Simulation summary

QSGW with the vertex gives In4Sn3O12 [P-1] a vertex-corrected QSGW band gap of 4.08 eV and a smallest direct gap in vertex-corrected quasiparticle self-consistent GW of 4.12 eV. In the lab, In4Sn3O12 (R-3) shows an optical gap of 3.5 eV (rough estimate from transmission spectrum, degenerate n-type sputtered film, optical transmission). In the lab, In4Sn3O12 (alloy, R-3) shows an optical gap of 3.8 eV (film, UV absorption edge). QSGW with the vertex predicts that Cu3VSe2S2 [Cmm2] has a vertex-corrected QSGW band gap of 1.49 eV and a smallest direct gap in vertex-corrected quasiparticle self-consistent GW of 1.99 eV.